DFT-r2SCAN run on NbV2O3 in P4/mmm finished: net magnetic moment = 0.00 μB/atom
r²SCAN+U run on Ni₂TiO₅ in P1, no. 1 finished: largest atomic moment = 1.24 μB, magnetisation = 0.30 T, size of the spin polarisation at Fermi level = 100 %, lead of parallel spins over the best other order = 20.3 meV per magnetic atom
r²SCAN+U run on Sr₃VO₅ in C2/m, no. 12 finished: net magnetic moment = 0.00 μB/atom
G0W0@HSE06 with spin-orbit coupling run on Sb₂Po₂Te in R-3m, no. 166, start: HSE06 finished: margin of the class by G0W0 = 0.51 eV, inversion energy by G0W0 (negative if inverted) = -0.81 eV, lasting inversion energy by G0W0 = -0.51 eV
DFT-r2SCAN run on MgRu2Te5 in P21/c, no spin finished: formation energy = -0.47 eV/atom
DFT-r2SCAN run on Sc3HfH8 in I4/mmm finished: volume = 8.9 Å³/atom
r²SCAN+U run on bismuth iron oxide in Pc, no. 7 finished: shear modulus = 47 GPa, Young's modulus = 118 GPa
DFT-r2SCAN run on Cd₂(SeO₃)(SeO₄) in Cm, no. 8, (11-2) surface plane finished: surface energy = 0.37 J/m2
DFT-r2SCAN run on molybdenum monoboride in I4₁/amd, no. 141, (112) surface plane finished: work function = 4.76 eV
the learned potential PET-OMATPES, at its own relaxed structure and not DFT's run on Zn₃MoO₆ in P2₁2₁2₁, no. 19 finished: volume in a learned potential, at its own relaxed structure = 11.89 Å³ per atom, formation energy in a learned potential, at its own relaxed structures = -1.720 eV per atom, energy above rivals in a learned potential, at its own relaxed structures = 116 meV per atom
spin-polarised G0W0@HSE06 run on Na4CuO3 in Cm, start: HSE06 finished: margin from the conduction edge up to the lowest empty d level by G0W0 from HSE06 = 0.08 eV
r²SCAN+rVV10 run on TiSeF₈ in P4₁, no. 76 finished: volume = 16.2 Å³/atom
DFT-r2SCAN run on Nb₂W₃Mo₄ in P-3m1, no. 164, (11-22) surface plane finished: work function = 3.89 eV
DFT-r2SCAN run on YNi₂ in P6₃/mmc, no. 194 finished: net magnetic moment = 0.00 μB/atom
DFT-PBEsol run on Lu₄FeCo₃C₄ in P-4m2, no. 115 finished: largest atomic moment = 0.84 μB, magnetisation = 0.00 T, size of the spin polarisation at Fermi level = 0.00 %, lead of parallel spins over the best other order = -7 meV per magnetic atom
DFT-r2SCAN run on sodium bromate in R3c, no. 161 finished: volume = 14.7 Å³/atom; vs lab value: NaBrO3 (P213): volume = 15.09 Å³/atom (diffraction)
DFT-r2SCAN run on gallium orthoniobate in C2/m, no. 12 finished: net magnetic moment = 0.00 μB/atom
DFT-r2SCAN run on TiCo2Be in P4/mmm finished: theoretical band gap = 0.00 eV
DFT-HSE06 run on LiMg₂Si₄N₇ in P2₁, no. 4 finished: volume = 10.1 Å³/atom
DFT-HSE06 run on Li₂NiP₄O₁₂ in Pnma, no. 62 (remark: the magnetic order is undecided) finished: largest atomic moment = 1.76 μB, magnetisation = 0.00 T, lead of parallel spins over the best other order = 0.0 meV per magnetic atom
r²SCAN+U run on HoCr₂O₅ in P2₁/c, no. 14 finished: shear modulus = 87 GPa, Young's modulus = 224 GPa
r²SCAN+U run on Mn₂IrO₆ in Pnnm, no. 58 finished: volume = 10.0 Å³/atom
DFT-r2SCAN run on Sr₅ZnP₄ in P1, no. 1, without spin polarization finished: density = 3.39 g/cm³, cohesive energy = 3.49 eV/atom
DFT-r2SCAN run on Cu₅AuSn₂ in Pmm2, no. 25 finished: shear modulus = 35 GPa, Young's modulus = 96 GPa
DFT-r2SCAN run on SrCu₃O₃ in P6₁22, no. 178 finished: density = 5.31 g/cm³, energy above competing phases = 29 meV/atom, cohesive energy = 4.44 eV/atom, states at Fermi level = 0.19 per eV per atom
r²SCAN+rVV10 run on NiHf2Te2 in P-3m1 finished: volume = 24.8 Å³/atom
DFT-r2SCAN run on ScNiBe₂ in R-3m, no. 166 finished: volume = 12.0 Å³/atom
r²SCAN+rVV10 run on MgAgGa₃Sb₄ in P-43m, no. 215 finished: density = 5.53 g/cm³, cohesive energy = 2.90 eV/atom, states at Fermi level = 0.065 per eV per atom
DFT-r2SCAN run on Ti3CdC2 in P63/mmc finished: volume = 13.3 Å³/atom
DFT-r2SCAN run on LiNb₂₄O₂₄ in Pm-3m, no. 221, without spin polarization finished: density = 7.20 g/cm³, cohesive energy = 6.76 eV/atom, states at Fermi level = 0.377 per eV per atom
r²SCAN+U run on V₃MoO₆ in R3, no. 146 finished: largest atomic moment = 1.61 μB, magnetisation = 0.00 T, lead of parallel spins over the best other order = -64 meV per magnetic atom
r²SCAN+U run on NiW₂O₆ in Pbcn, no. 60 finished: net magnetic moment = 0.00 μB/atom